According to r2SCAN meta-GGA, MnRu3 [P63/mmc] has a volume per atom of 13.5 A^3/atom. At the B3LYP level, Lu7Bi8RhO32 [No. 5] shows a volumetric mass density of 9.36 g cm⁻³. At the r2SCAN meta-GGA level, layered perovskite Na2La2Ti3O10 shows a magnetic moment per atom of 0.00 μB per atom. At the r2SCAN meta-GGA level, a (015)-oriented surface of Ba2SrPd [No. 71] shows a surface formation energy of 0.37 J/m^2. At the the study of adsorption in HSE06+D4 (starting from r2SCAN's structures) level, a (031)-oriented surface of Th2Al2C3 [No. 58] (remark: at this coverage) shows an adsorption energy ΔE_H calculated with HSE06+D4 of -0.48 eV. At the r2SCAN+rVV10 level, CaHI (calcium hydride iodide) [No. 129] shows a volumetric mass density of 3.96 g cm⁻³, an energy relative to the most stable decomposition products of -31 meV/atom and an E_coh per atom of 3.30 eV per atom. As measured, CaHI (P4/nmm) has a density of 3.76 g/cm³ (PbFCl type). At the r2SCAN meta-GGA level, Ni2Cu [No. 139] shows a volume per atom of 10.8 A^3/atom. According to HSE06 hybrid DFT, BaSm2Mo4O16 [No. 15] has a volume per atom of 14.6 A^3/atom. At the r2SCAN meta-GGA level, Sc2Ni2Tl [No. 65] shows a formation energy of -0.45 eV per atom. At the r2SCAN, against HSE06's band edges level, a hydrogen interstitial (H_i) in ordered Cd0.25Zn0.75Se [No. 215] shows a donor ionisation energy (E_C − E_D) of 0.47 eV, a min(E_T − E_V, E_C − E_T) for the deepest defect level of 0.47 eV, an E_A − E_V of 1.63 eV and a ΔE_form(H_i, q = +1) at the VBM of 0.70 eV. According to r2SCAN meta-GGA, C15 NbCo2 has a shear elastic modulus of 87 GPa and an elastic modulus (E) of 230 GPa. As measured, it has a Young's modulus of 290 GPa (nanoindentation). At the r2SCAN meta-GGA level, the (100) surface of Li2BaSnTe4 [I-42m] shows a r²SCAN adsorption energy E_ads of molecularly adsorbed H2 of -0.08 eV. According to r2SCAN+rVV10, EuZnSn3 [No. 107] has a magnetic moment per atom of 0.00 μB per atom. According to r2SCAN meta-GGA, PbZrO4 [No. 88] has a formation energy of -2.31 eV per atom. At the a calculation of effective masses (r2SCAN on HSE06's structure, without spin-orbit coupling) level, Li2CdSiO4 [No. 31] shows an electron effective mass for density of states calculations of 0.44 m_0, a valence-band DOS effective mass of 7.09 m_0, a mean hole effective mass m_h* of 2.77 m_0, a smallest vertical gap to the next band up among states near the conduction band edge of 2.24 eV, a minimum directional electron effective mass of 0.38 m_0 and a heaviest principal electron mass of 0.51 m_0. According to r2SCAN+rVV10, NiPSe3 [C2/m] has a bulk modulus of 36 GPa. According to r2SCAN meta-GGA, LuYO3 [No. 185] has a volume per atom of 14.4 A^3/atom. At the r2SCAN+rVV10 level, ordered Mg0.4Cd0.6Se [No. 119] shows an elongation of the equilibrium crystal habit of 1, an equilibrium crystal shape (ECS) flatness of 1.04, a largest {hkl} Wulff area fraction of 62 %, a mean surface energy of the equilibrium morphology of 0.54 J/m^2, a ΔE_f (5 nm particle) of -0.894 eV per atom and a particle sphericity from the Wulff construction of 0.91. According to DD-RSH-CAM with spin-orbit coupling, BaZnB2O5 [No. 5] has a calculated energy by which the lowest direct gap exceeds the band gap with the DD-RSH-CAM functional of 0.45 eV. At the r2SCAN+U level, ScMoO2 [No. 15] shows a volumetric mass density of 5.14 g cm⁻³ and an energy relative to the most stable decomposition products of 277 meV/atom. According to r2SCAN meta-GGA, a (11-26)-oriented surface of calcite lutetium orthoborate [No. 167] has a surface formation energy of 1.10 J/m^2. At the HSE06 hybrid DFT level, CsDyZnSe3 [No. 63] (remark: 4f levels left out) shows a calculated band gap of 3.08 eV. According to r2SCAN meta-GGA, Sr2Ge2Bi [P4/mbm] has a shear elastic modulus of 28 GPa and an elastic modulus (E) of 69 GPa. At the r2SCAN meta-GGA level, Ti4NiC2 [No. 139] shows a volume per atom of 12.4 A^3/atom.